tetragonal BaNiP2Rh [I-4m2]
functional: DFT-r2SCAN
E_f: -0.95 eV atom⁻¹

tetragonal Ni2Sc3Zn [P4/mmm]
functional: PET-OMat-S (machine-learned potential)
average volume per atom: 16.8 Å3/atom

rhombohedral ordered Mg0.5Hg0.5O [R-3m], at 12 GPa
functional: DFT-HSE06
a-axis lattice constant: 3.075 angstrom
c: 17.87 angstrom
crystal density: 8.749 g/cc
avg. NN distance rNN: 1.980 angstrom
relative volume change: -9.655 %

Rb2ZrClI3Br2 [Cm]
functional: DFT-PBEsol
remark: doubtful: the cell and its end members may not have kept one structure
E_mix (ref. Rb2ZrClBr5 and Rb2ZrClI5, both I4mm): -5.346 meV/atom

orthorhombic Ca3GeO [Imma], biaxially strained by +0.75% in the (001) plane
functional: DFT-HSE06
remark: without LO-TO splitting
ω_max(Γ): 378 cm-1

Mo2C [P-3m1]
functional: DFT-r2SCAN
mean density of states in a window of roughly ±0.2 eV centred on EF: 0.479 states/eV per atom
Fermi velocity averaged over the Fermi surface: 6.343 10⁵ m/s

cubic ordered NiSn1.25Ge0.75 [P-43m], [001] axis strained uniaxially by +0.8%
functional: DFT-PBEsol
E(ε) − E(0): 0.455 meV/atom
σ (uniaxial, tension positive): 1.052 GPa

tetragonal LaMg4Zn [P4/mmm]
functional: AM05
remark: without LO-TO splitting
ω_max(Γ): 259 cm-1

orthorhombic ordered Mg0.25Zn0.25Cd0.5Te [Amm2]
functional: DFT-PBEsol
CBM effective mass: 0.09 m_0

ScGaCu2O4 [P-6m2], 2 + 2 superlattice
functional: PET-MAD-S 1.6 (machine-learned potential)
Voigt–Reuss–Hill shear modulus: 55.59 GPa
VRH-averaged elastic modulus E: 149.1 GPa
Poisson's ratio νH in the Hill approximation: 0.341
longitudinal acoustic velocity (polycrystalline average): 6.543 km/s
shear sound speed (polycrystalline): 3.217 km/s
Debye temperature from elastic wave velocities: 472.2 K

rhombohedral AgScSe2 [R3m], [0001] axis strained uniaxially by +1.5%
functional: DFT-HSE06
calculated bandgap energy: 1.68 eV

hexagonal ordered Hf0.5Ti0.5Cu2Al [P-6m2]
functional: PET-OMat-S (machine-learned potential)
E_f: -0.29 eV atom⁻¹

In2GaP2As [C2]
functional: PBEsol+D3
remark: doubtful: it includes the strain energy of another functional's geometry
E_mix (ref. Ga3P2As and In3P2As, both C222): 7.398 meV/atom

orthorhombic S [Cmme]
functional: r2SCAN+D3(BJ)
lowest optical phonon frequency at Γ (imaginary shown as negative): 65.56 cm-1

cubic B2InSc6Sn [Fm-3m]
functional: DFT-PBEsol
E_f: -0.53 eV atom⁻¹

SnMoS2Se2 [P-6m2]
functional: Hartree-Fock
remark: doubtful: the run may have ended in a false, metastable or unconverged electronic or spin state
calculated minimum vertical band gap: 2.357 eV

YAgS2 [P2/m]
functional: DFT-PBEsol
average electronic part of the relative permittivity: 7.408
orientationally averaged refractive index in the long-wavelength limit: 2.722

Ba2GeO4 [Ama2]
functional: DFT (LDA)
remark: doubtful: it includes the strain energy of another functional's geometry
E_f: -2.75 eV atom⁻¹

triclinic ordered HfS2Br1.5Cl0.5 [P1]
functional: BEEF-vdW
average volume per atom: 27.7 Å3/atom

β-MgAgSb [P4/nmm], +2.25% biaxial strain in the (100) plane
functional: SCAN+rVV10
average volume per atom: 22.3 Å3/atom
experiment: unstrained MgAgSb (I-4c2): volume 22.27 Å³/atom (diffraction)

tetragonal Ag2AuSn [I-4m2]
functional: DFT-PBEsol
mean density of states in a window of roughly ±0.2 eV centred on EF: 0.237 states/eV per atom
Fermi velocity averaged over the Fermi surface: 9.392 10⁵ m/s
Voigt–Reuss–Hill shear modulus: 21.03 GPa
VRH-averaged elastic modulus E: 59.23 GPa
single-crystal elastic constant C11: 131.7 GPa
single-crystal elastic constant C12: 81.89 GPa

orthorhombic FeNi4 [Immm], biaxially strained by +3% in the (100) plane
functional: DFT-r2SCAN
maximum first-shell Ni–neighbour separation r_max: 2.602 angstrom
strain along the (100) plane normal: -1.661 %

trigonal Al2BaGe2O8 [P-3]
functional: PET-OMat-S (machine-learned potential)
Voigt–Reuss–Hill shear modulus: 30.47 GPa
VRH-averaged elastic modulus E: 80.46 GPa
single-crystal elastic constant C11: 137.2 GPa
single-crystal elastic constant C12: 65.94 GPa
single-crystal elastic constant C13: 44.27 GPa
single-crystal elastic constant C33: 102.4 GPa

tetragonal RuSi2Zr2 [P4/mbm]
functional: DFT-r2SCAN
average volume per atom: 16.6 Å3/atom

NiIr7 [Fm-3m]
functional: DFT (LDA)
remark: doubtful
average volume per atom: 13.6 Å3/atom

tetragonal AgAsGa2Te2 [I-4m2]
functional: DFT-PBEsol
average volume per atom: 27.3 Å3/atom

rhombohedral CdINaTe [R3m]
functional: PET-OMAD-S (machine-learned potential)
remark: doubtful: the cell is unstable against strain in DFT
single-crystal elastic constant C11: 13.82 GPa
single-crystal elastic constant C12: 46.06 GPa
single-crystal elastic constant C13: 13.24 GPa
single-crystal elastic constant C33: 32.90 GPa
single-crystal elastic constant C44: -5.45 GPa

orthorhombic Bi2OTe2 [Cmc21]
functional: DFT-r2SCAN
crystal density: 7.676 g/cc
avg. NN distance rNN: 2.553 angstrom
a-axis lattice constant: 4.201 angstrom
unit cell dimension b: 16.69 angstrom
c: 8.507 angstrom
mean first-shell distance ⟨R⟩ for the Te site: 3.337 angstrom

RaBaSe2 [R-3m]
functional: AK13
average electronic part of the relative permittivity: 4.147
orientationally averaged refractive index in the long-wavelength limit: 2.036
optical anisotropy Δn (ne − no): 0.001

orthorhombic AgHf2LiPd2 [Amm2]
functional: r2SCAN+D3(BJ)-ATM
mean density of states in a window of roughly ±0.2 eV centred on EF: 0.335 states/eV per atom

Heusler HfPd2Sn [Fm-3m]
functional: PBEsol+D3(BJ)-ATM
calculated bandgap energy: 0.00 eV

Ni2PtMn [P4/mmm], on the lattice of Ni2PtPd
functional: SOGGA
magnetic moment per atom: 1.20 μ_B/atom